DFT results

formula	space group	case	theory	remark	result	experimental value
Bi₆Au₂U	P-3m1	-	r2SCAN	-	formation energy -0.12 eV per atom	-
CoCaN	P4₂/mmc	-	PBE	-	volume 14.9 Å³ per atom	-
FeCuF₆	P4₂/n	-	r2SCAN+U	-	formation energy -2.16 eV per atom	-
Sn₂ZnSm	P4/nmm	-	r2SCAN	-	formation energy -0.52 eV per atom	-
L12 ScPt3	Pm-3m	compare: mixture	RPBE	-	volume in RPBE 16.39 Å³ per atom; formation energy in RPBE -1.022 eV per atom	volume 15.45 Å³/atom (diffraction), formation enthalpy -380 kJ/mol
K2NiF4-type FeSr₂O₄	-	-	r2SCAN	the magnetic order is undecided	magnetic moment 0.54 μB per atom	-
CrIn₂NaF₆	Fm-3m	-	PBE	-	calculated band gap 1.85 eV	-
VBO₄	I4₁/amd	-	PBE	-	magnetic moment 0.00 μB per atom	-
BeTiSi	P6₃/mmc	-	PBE	-	bulk modulus 136 GPa	-
AlCsF₃	I4mm	-	r2SCAN	-	density 3.62 g/cm³; cohesive energy 4.43 eV/atom	-
SBr₂	I-4	-	r2SCAN+D4	-	density 2.96 g/cm³; energy above competing phases 125 meV/atom	-
Ni₃Li	Pm-3m	-	r2SCAN	-	largest atomic moment 0.62 μB; magnetisation 0.45 T; size of the spin polarisation at Fermi level 63 %; lead of parallel spins over the best other order 48 meV per magnetic atom	-
CoLiPO₄	Pc	-	PBE+U	-	magnetic moment 0.00 μB per atom	CoLiPO4 (olivine, orthorhombic, Pnma): saturation moment per atom 0.5143 μB (along b, pulsed-field magnetization)
LiMnFe2O4	P1	-	r2SCAN+U	-	formation energy -1.80 eV per atom	-
LiBPO₄F	Cc	-	evGW0	-	calculated band gap 10.96 eV	-
MgCs₃Cl₅	I4/mcm	-	PBE	-	formation energy -2.01 eV per atom	-